Calculated properties

Task: estimate the WC result for Zn_Al in orthorhombic GaAlNAs (Pmn21, no. 31) (1 in 8).
Answer: density of states N(E) averaged over approximately E_F ± 0.4 eV 0.062 states/eV per atom

Task: estimate the PBEsol result for a neutral Si-on-Fe antisite in MnFeSi2 (P4/mmm) (32-atom cell).
Answer: density of states N(E) averaged over approximately E_F ± 0.4 eV 0.653 states/eV per atom

Q: What does PBEsol give for Pb substituting for Nb (site 2 of 2) in monoclinic Nb6C5 (C2/m) (1 in 18)?
A: The density of states N(E) averaged over approximately E_F ± 0.4 eV is 0.353 states/eV per atom.

Q: What does PBEsol give for B1 hafnium monocarbide?
A: The density of states N(E) averaged over approximately E_F ± 0.4 eV is 0.152 states/eV per atom.

Q: What does vdW-DF-cx give for a (11-20) film of Ti2SnN (about 8 Å thick (on the ordered crystal's own axes), with Pb for the outermost Sn)?
A: The density of states N(E) averaged over approximately E_F ± 0.2 eV is 0.629 states/eV per atom.

Task: estimate the r²SCAN+SOC result for the hexagonal YCuP(11-20) surface (P-6m2, no. 187) (11.7 Å film).
Answer: electron work function 3.9 eV

Task: estimate the r2SCAN result for the monoclinic Mg4Pt2Ga3(100) surface (C2/m, no. 12) (13.6 Å film).
Answer: nearest-neighbor distance averaged over all atoms 2.632 Å, z_max − z_min of the slab's atomic positions 12.23 Å and separation of the closest pair of atoms 2.560 Å

Q: What does HSEsol give for the tetragonal TaPd2(001) surface (I4/mmm, no. 139) (4.2 Å film)?
A: The calculated E_gap is 0.0 eV.

Task: estimate the HSE06 result for the orthorhombic InMnF3(010) surface (Ama2, no. 40) (13.5 Å film) (remark: not the ground state; doubtful: it includes the strain energy of another functional's geometry).
Answer: E_surf 0.1 J m⁻²

Task: estimate the r2SCAN result for the tetragonal AgBGeO4(100) surface (I-4, no. 82) (4.9 Å film).
Answer: E_surf 0.5 J m⁻²

Task: estimate the HSE06 result for tetragonal Ge3Si (I-42d, no. 122).
Answer: a 5.617 Å, cell parameter along the c axis 11.23 Å, mass density 4.611 g/cc, nearest-neighbor distance averaged over all atoms 2.419 Å and closest contact distance among atoms other than hydrogen 2.406 Å

Task: estimate the SCAN+rVV10 result for neutral V_Mg (site 1 of 2) in rhombohedral Mg2RuFeO6 (R3, no. 146) (40-atom cell, from the pure elements) (remark: doubtful: it includes the strain energy of another functional's geometry).
Answer: formation energy E_f 7.6 eV

Task: estimate the DD-r²SCANH result for Pd_Ca in cubic calcium metasilicate perovskite (1 in 8) (remark: doubtful: the cell's symmetry or starting geometry may have kept it from a lower structure).
Answer: calculated largest spacing between adjacent energy levels near the Fermi level 4.121 eV and calculated energy of the lowest unoccupied state relative to the highest occupied state 2.848 eV

Task: estimate the PBEsol result for Co3Cu4Al (P3m1).
Answer: a 2.535 Å and cell parameter along the c axis 16.40 Å

Task: estimate the HSE06 result for the tetragonal In5PAs2Sb2(100) surface (I-4m2, no. 119) (6.6 Å film).
Answer: valence band maximum below the vacuum level 4.9 eV

Task: estimate the HSEsol result for the tetragonal Y3PdAg2(110) surface (P4/mmm, no. 123) (7.5 Å film).
Answer: calculated E_gap 0.0 eV

Q: What does PBEsol give for cubic LaCo2 (Fd-3m, no. 227)?
A: The a is 7.142 Å.
Experiment gives it a = 7.449 Å.

Task: estimate the PBEsol result for orthorhombic Au4Ag3 (Immm, no. 71) (remark: without LO-TO splitting).
Answer: highest optical phonon frequency at Γ 160 cm-1

Task: estimate the HSE12s result for the tetragonal Fe2CoPd3(110) surface (P4/mmm, no. 123) (3.7 Å film).
Answer: electron work function 4.6 eV

Q: What does HSE06 give for thortveitite-type In2Ge2O7 (C2/m)?
A: The a is 6.678 Å, the unit-cell parameter b is 8.843 Å and the cell parameter along the c axis is 4.951 Å.
In the lab, it shows a = 6.647, b = 8.773, c = 4.918 Å (300 K, X-ray diffraction, on the paper's own axes).

Q: What does HSE06 give for neutral H_i in tetragonal K4OBr2 (I4/mmm, no. 139) (35-atom cell) (remark: doubtful: the k-mesh, or the interpolation on it, may be too coarse)?
A: The calculated largest spacing between adjacent energy levels near the Fermi level is 2.088 eV.

Task: estimate the r2SCAN result for the cubic SrAuP(001) surface (P213, no. 198) (6.5 Å film).
Answer: E_surf 0.8 J m⁻²

Q: What does mBEEF give for Ba2La2CuAgO8 (Amm2) (remark: doubtful: it includes the strain energy of another functional's geometry)?
A: The formation energy per atom is -2.3 eV atom⁻¹.

Q: What does r²SCAN+D3(BJ) give for In substituting for Ti in Ti2GaN (P63/mmc) (1 in 16)?
A: The density of states N(E) averaged over approximately E_F ± 0.4 eV is 0.421 states/eV per atom.

Q: What does r²SCAN+rVV10 give for the rhombohedral Fe6ZrGe4(0001) surface (R-3m, no. 166) (6.6 Å film) (remark: not the ground state)?
A: The electron work function is 5.2 eV.

Q: What does r2SCAN give for the tetragonal LaPd2SbP(100) surface (P4/nmm, no. 129) (6.7 Å film) (remark: doubtful)?
A: The density of states N(E) averaged over approximately E_F ± 0.2 eV is 0.420 states/eV per atom.

Q: What does SOGGA give for the tetragonal Ti3TaRu2(110) surface (P4/mmm, no. 123) (8.6 Å film) (remark: doubtful: it includes the strain energy of another functional's geometry)?
A: The E_surf is 2.7 J m⁻².

Task: estimate the SevenNet-0 (machine-learned potential) result for orthorhombic Zr3GeO (Cmcm, no. 63).
Answer: lowest zone-centre optic mode frequency (negative when imaginary) 70.57 cm-1

Q: What does rVV10 give for Te_Se (3-fold site) in orthorhombic ScSe5 (Cmcm, no. 63) (1 in 30) (remark: doubtful)?
A: The density of states N(E) averaged over approximately E_F ± 0.4 eV is 0.420 states/eV per atom.

Task: estimate the HSE06 result for MgCd2S3 (P3m1).
Answer: calculated largest spacing between adjacent energy levels near the Fermi level 2.546 eV and calculated energy of the lowest unoccupied state relative to the highest occupied state 2.546 eV

Task: estimate the r2SCAN result for the monoclinic PbSnS2(010) surface (C2/m, no. 12) (12.3 Å film).
Answer: nearest-neighbor distance averaged over all atoms 2.663 Å, z_max − z_min of the slab's atomic positions 11.16 Å and separation of the closest pair of atoms 2.615 Å

Q: What does optPBE-vdW give for a (001)-oriented surface of orthorhombic thallium(I) triiodide (TlI3) (Pnma, no. 62) (9.6 Å film)?
A: The calculated direct band gap is 1.910 eV.